PBEsol+D3(BJ) run on CuAu-ordered CuInS2 (P-4m2) finished: elastic constant C44 = 34.11 GPa, Poisson's ratio (Hill) = 0.362, longitudinal sound speed in the polycrystalline material = 4.836 km/s, vt (polycrystal) = 2.252 km/s, Debye temperature derived from elastic moduli = 277.3 K; vs measured: CuInS2 (chalcopyrite, I-42d): Debye temperature 273 K (low-temperature limit, T to 0 K)
SevenNet-0 (machine-learned potential) run on Eu₂Ca₂As₂O (I4/mmm, No. 139), 1 + 1 superlattice finished: elastic constant C44 = 14.42 GPa, frequency of the highest optical mode at Γ in the computed cell = 299.7 cm⁻¹, Poisson's ratio (Hill) = 0.309, longitudinal sound speed in the polycrystalline material = 3.897 km/s, vt (polycrystal) = 2.047 km/s, Debye temperature derived from elastic moduli = 236.1 K
DFT-PBEsol run on Ag₂Mg₂AsP (P4/nmm, No. 129), 2 + 2 superlattice finished: elastic constant C44 = 33.46 GPa, Poisson's ratio (Hill) = 0.331, longitudinal sound speed in the polycrystalline material = 4.652 km/s, vt (polycrystal) = 2.339 km/s, Debye temperature derived from elastic moduli = 298.2 K
SevenNet-l3i5 (machine-learned potential) run on barium strontium gold phosphide (BaSrAu₂P₂) (I4̄m2, No. 119), 1 + 1 superlattice finished: elastic constant C44 = 17.41 GPa, frequency of the highest optical mode at Γ in the computed cell = 250.1 cm⁻¹, Poisson's ratio (Hill) = 0.348, longitudinal sound speed in the polycrystalline material = 3.183 km/s, vt (polycrystal) = 1.535 km/s, Debye temperature derived from elastic moduli = 175.1 K
PET-OMat-S (machine-learned potential) run on L10 FeNi finished: elastic constant C44 = 121.6 GPa, Poisson's ratio (Hill) = 0.287, longitudinal sound speed in the polycrystalline material = 5.793 km/s, vt (polycrystal) = 3.165 km/s, Debye temperature derived from elastic moduli = 469.8 K; vs measured: FeNi (alloy, Fm-3m): Debye temperature 419 K (from elastic constants, from low-temperature single-crystal elastic constants)
DFT-r2SCAN run on intermetallic FeCo₄ZnGa₂ (P4/mmm, No. 123) (remark: doubtful) finished: elastic constant C44 = 135.2 GPa, frequency of the highest optical mode at Γ in the computed cell = 291.4 cm⁻¹, orbital magnetic moment μL of the most magnetic species = 0.038 μ_B, Poisson's ratio (Hill) = 0.291, longitudinal sound speed in the polycrystalline material = 5.561 km/s, vt (polycrystal) = 3.021 km/s
PET-OMAD-S (machine-learned potential) run on CuYMgAsP (P3m1, No. 156), 2 + 2 superlattice finished: elastic constant C44 = 37.23 GPa, Poisson's ratio (Hill) = 0.271, longitudinal sound speed in the polycrystalline material = 5.197 km/s, vt (polycrystal) = 2.914 km/s, Debye temperature derived from elastic moduli = 360.7 K
PET-OMat-S (machine-learned potential) run on Mo2IrCo (I4/mmm) finished: elastic constant C44 = 159.4 GPa, frequency of the highest optical mode at Γ in the computed cell = 211.7 cm⁻¹, Poisson's ratio (Hill) = 0.304, longitudinal sound speed in the polycrystalline material = 5.710 km/s, vt (polycrystal) = 3.033 km/s, Debye temperature derived from elastic moduli = 418.6 K
DFT-PBEsol run on NbAs (I41md) finished: elastic constant C44 = 94.06 GPa, Poisson's ratio (Hill) = 0.269, longitudinal sound speed in the polycrystalline material = 6.137 km/s, vt (polycrystal) = 3.451 km/s, Debye temperature derived from elastic moduli = 443.4 K; vs measured: Debye temperature 450 K (Weyl semimetal phase, single crystal, calorimetric, thermal relaxation calorimetry)
DFT-PBEsol run on wurtzite GaAs (P63mc) finished: elastic constant C44 = 34.57 GPa, Poisson's ratio (Hill) = 0.245, Vickers hardness HV from an empirical formula = 6.460 GPa, longitudinal sound speed in the polycrystalline material = 4.892 km/s, vt (polycrystal) = 2.841 km/s, Debye temperature derived from elastic moduli = 331.7 K; vs measured: GaAs (F-43m): Poisson's ratio 0.24, microindentation hardness 720 kgf/mm², longitudinal speed of sound 5.15 km/s (acoustic velocity for backward Brillouin scattering), transverse speed of sound 3.35 km/s (single crystal, 300 K, piezoelectrically active shear mode); GaAs (zincblende, F-43m): Debye temperature 340 K
PET-OMat-S (machine-learned potential) run on Al₂CoIr₂FeMn₂ (P4̄m2, No. 115) finished: elastic constant C44 = 133.4 GPa, frequency of the highest optical mode at Γ in the computed cell = 352.5 cm⁻¹, Poisson's ratio (Hill) = 0.293, longitudinal sound speed in the polycrystalline material = 5.475 km/s, vt (polycrystal) = 2.963 km/s, Debye temperature derived from elastic moduli = 421.5 K
PET-OMat-S (machine-learned potential) run on PtMn4 (I4/m) (remark: not the ground state) finished: elastic constant C44 = 113.7 GPa, frequency of the highest optical mode at Γ in the computed cell = 239.2 cm⁻¹, Poisson's ratio (Hill) = 0.337, longitudinal sound speed in the polycrystalline material = 5.307 km/s, vt (polycrystal) = 2.629 km/s, Debye temperature derived from elastic moduli = 375.5 K